Computed values

GdYSc$_4$Al$_4$ (space group P$\bar{4}$n2) / r2SCAN / ρ$_{calc}$: 3.90 g/cc / energy relative to competing phases: 31 meV/atom / cohesive energy per atom: 4.24 eV/atom / DOS at E$_F$: 0.56 per eV per atom
Cs$_2$AgNiF$_6$ (space group P4/mmm) / r2SCAN+U / atomic volume: 16 Å³ per atom
La$_4$Ge$_3$ (space group I$\bar{4}$3d) / r2SCAN / enthalpy of formation: -1.0 eV/atom
UOI (space group P4/nmm) / r2SCAN+D4 / largest site-resolved magnetic moment: 2.30 μB / μ_0M_s: 0.00 T / min(E$_{non}$-FM) − E$_{FM}$: -9 meV per magnetic atom
Zr5Pt3 (space group P63/mcm) / r2SCAN / net magnetic moment μ: 0.0 μ_B/atom
KZnSb (space group P2$_1$3) / r2SCAN / atomic volume: 32 Å³ per atom; vs observed: KZnSb (P63/mmc): volume 31.24 Å³/atom (diffraction)
Cs4MnPF3 (space group P4/nmm) / r2SCAN / largest site-resolved magnetic moment: 3.90 μB / μ_0M_s: 0.00 T / min(E$_{non}$-FM) − E$_{FM}$: -440 meV per magnetic atom
Li$_4$PbO$_4$ (space group Cmcm) / HSE06 / enthalpy of formation: -1.6 eV/atom
Hf$_4$Ta$_2$O$_{13}$ (space group P1) / HSE06 / atomic volume: 10 Å³ per atom
HgCdAsBr (space group P2/m) / r2SCAN+rVV10 / enthalpy of formation: -0.4 eV/atom
Ca$_4$Mn$_3$SnO$_{12}$ (space group P2$_1$/c) / r2SCAN+U / largest site-resolved magnetic moment: 2.64 μB / μ_0M_s: 0.48 T / min(E$_{non}$-FM) − E$_{FM}$: 3.6 meV per magnetic atom
CsMoP$_2$O$_7$ (space group P2$_1$/c) / r2SCAN+U / net magnetic moment μ: 0.0 μ_B/atom